First-principles data

crystal  space group  system  theory  remark  result  experimental value
GaAl<sub>2</sub>P<sub>2</sub>As  I-4m2  +1.5% biaxial strain in the (001) plane  mBEEF  -  energy relative to the unstrained cell 4.443 meV/atom; mean in-plane stress, positive in tension 1.799 GPa  -
Hg<sub>2</sub>Mg<sub>2</sub>Se<sub>3</sub>Te  P-4m2  +0.8% biaxial strain in the (100) plane  HSE06  -  lowest optical phonon at the zone centre (negative if imaginary) 19.06 cm⁻¹  -
Ni2AuIn3  Cmmm  -  optB88-vdW  -  density of states within about 0.2 eV of the Fermi level 0.519 states/eV per atom  -
TaW3Ag2  Cmmm  -  LDA  doubtful: it includes the strain energy of another functional's geometry  formation energy 0.32 eV/atom  -
V<sub>2</sub>AgPd<sub>5</sub>  I4/mmm  on the lattice of V2NiPd5  r2SCAN  -  lowest optical phonon at the zone centre (negative if imaginary) 71.70 cm⁻¹  -
In<sub>4</sub>GaAs<sub>5</sub>  I-4  -  HSE06  -  calculated smallest direct gap 0.525 eV  Ga0.2In0.8As (alloy, F-43m): band gap 0.51 eV (film, 300 K, direct; epitaxial single crystal on (100) GaAs, n = 1e17-1e18 cm-3, electroreflectance)
Hf<sub>3</sub>SnO<sub>8</sub>  I-42m  +2.4% biaxial strain in the (001) plane  r2SCAN+D3(BJ)-ATM  -  energy relative to the unstrained cell 21.40 meV/atom; mean in-plane stress, positive in tension 12.38 GPa  -
Ti3NbC2N2  P4mm  -  HSE06  -  density of states within about 0.2 eV of the Fermi level 0.290 states/eV per atom  -
wolframite-type MgWO<sub>4</sub>  P2/c  -  r2SCANh  -  calculated band gap 4.71 eV  band gap 4.06 eV (wolframite, monoclinic)
ZrMoZn<sub>4</sub>  F-43m  +1% biaxial strain in the (111) plane  r2SCAN  -  density of states within about 0.2 eV of the Fermi level 0.422 states/eV per atom; energy relative to the unstrained cell 2.693 meV/atom; mean in-plane stress, positive in tension 2.791 GPa  -
Al2BSb3  I-4m2  -  r2SCAN  -  bulk modulus 65 GPa  -
Bi4O2S2TeSe  Cm  -  HSE06+D3(BJ)  without LO-TO splitting  highest zone-center phonon 542 cm-1  -
Ag<sub>4</sub>Si  Cmmm  -  PBEsol  -  calculated band gap 0.00 eV  -
Sc<sub>5</sub>SbP<sub>4</sub>  Immm  -  LDA  doubtful: it includes the strain energy of another functional's geometry  formation energy -1.45 eV/atom  -
Na<sub>2</sub>SrSnI<sub>6</sub>  R3  -  PBEsol  -  lowest optical phonon at the zone centre (negative if imaginary) 29.07 cm⁻¹; mean electronic relative permittivity 4.398; long-wavelength refractive index (mean over directions) 2.097; birefringence (extraordinary less ordinary index) 0.012  -
TeO<sub>2</sub>  Fdd2  +4.5% shear strain between [100] and [010]  PET-OMat-S+D3(BJ) (machine-learned potential)  doubtful: it relaxed to a cell whose proportions differ from the given one's by over 8%  energy relative to the unstrained cell 10.38 meV/atom; shear stress 4.775 GPa  -